{"formula": "IrSr₂K", "sg": "R-3m", "case": "(0001) surface plane, alternate slab termination", "xc": "r2SCAN+rVV10", "E_vac − E_F [eV]": 2.24}
{"formula": "AuCu₈Ag₃O₆", "sg": "C2/m", "case": "temperature: 600, bands: hse06, carriers: electrons, doping: 19", "xc": "AMSET without the carriers' screening of phonons (r2SCAN's bands fitted to HSE06's, with spin-orbit coupling)", "electron mobility at 600 K (AMSET) [cm²/(V s)]": 11, "AMSET-calculated n-type mobility at 600 K along the axis with the second-highest mobility [cm²/(V s)]": 10, "polar optical phonon (POP) fraction of intrinsic electron scattering at 600 K [%]": 85, "electron POP scattering rate at 600 K (undoped crystal) [per ps]": 123.7, "AMSET carrier mobility at an n-type doping level of 10¹⁹ cm⁻³ and T = 600 K [cm²/(V s)]": 9, "electrical conductivity at an electron concentration of 10¹⁹ cm⁻³ and 600 K (AMSET) [S/cm]": 15}
{"formula": "CuTcSc₂", "sg": "Fm-3m", "xc": "r2SCAN", "shear modulus G [GPa]": 53, "Young modulus [GPa]": 138}
{"formula": "V₂Ca₃O₈", "sg": "C2/m", "case": "(20-1) surface plane", "xc": "r2SCAN", "γ_surf [J/m2]": 0.70}
{"formula": "CuBS2", "sg": "Pna21", "experiment": "CuBS2 (I-42d): optical gap 3.61 eV (at an unstated temperature, by diffuse reflectance, on a powder)", "xc": "DD-RSH-CAM with spin-orbit coupling", "computed energy band gap [eV]": 3.65}
{"formula": "PtYSi₃", "sg": "I4mm", "case": "(100) surface plane", "xc": "r2SCAN", "γ_surf [J/m2]": 1.01}
{"formula": "Al₄Si₃O₁₂", "sg": "I4₁22", "xc": "r2SCAN", "LTC in the direction of easiest heat flow at room temperature from the phonon Boltzmann equation at the r2SCAN level [W/mK]": 11.35}
{"formula": "MoTe₂", "sg": "P6₃/mmc", "experiment": "MoTe2 (P21/m): formation enthalpy -84 kJ/mol (powder, 298.15 K, quoted from O'Hare and Hope)", "xc": "HSE06+D3", "formation energy from the elements [eV/atom]": -0.34}
{"formula": "ZnCuLuAs₂", "sg": "Pnma", "case": "(301) surface plane", "xc": "r2SCAN", "remark": "perhaps lowered by a distortion", "γ_surf [J/m2]": 0.68}
{"formula": "OsN₃F₂", "sg": "P-1", "xc": "r2SCAN+rVV10", "magnetic moment [μ_B/atom]": 0.00}
{"formula": "Y₃As₂Se", "sg": "Immm", "xc": "r2SCAN+rVV10", "shear modulus G [GPa]": 58, "Young modulus [GPa]": 141}
{"formula": "ZrRuRhAl", "sg": "P63mc", "xc": "r2SCAN", "magnetic moment [μ_B/atom]": 0.00}
{"formula": "Bi₂Sn₂Ca₇", "sg": "R-3m", "case": "temperature: 300", "xc": "r2SCAN", "c-axis lattice thermal conductivity at room temperature from the Boltzmann transport equation with r2SCAN [W/mK]": 1.32}
{"formula": "Rb6BaPb8O12", "sg": "R3", "xc": "r2SCAN", "computed energy band gap [eV]": 2.19}
{"formula": "Si₇As₅", "sg": "P2/m", "xc": "r2SCAN", "density [g/cm^3]": 3.31, "crystal binding energy relative to isolated atoms [eV/atom]": 4.00}
{"formula": "FeCrW2N4", "sg": "P21/m", "xc": "r2SCAN", "mean atomic volume [Å³/atom]": 9.7}